First-principles data

WMoSeTe₃ in P3m1, #156 by HSE06@PBE => calculated band gap 1.06 eV
Al₂CTe in R3m, #160, (11-20) face, film thickness 10.8 Å by PBEsol => calculated band gap 0.54 eV
GeTe in P63/mmc, (10-10) surface, 11.0 Å film by PBEsol => calculated band gap 0.00 eV; vs experiment: bulk GeTe (amorphous): optical gap = 0.7 eV (298 K, Tauc gap)
AsP in R3m, #160, (11-20) face, film thickness 5.4 Å by revTPSS => calculated band gap 0.27 eV; vs experiment: bulk P0.5As0.5 (alloy, Cmce): band gap = 0.26 eV (absorption edge from polarised infrared reflection)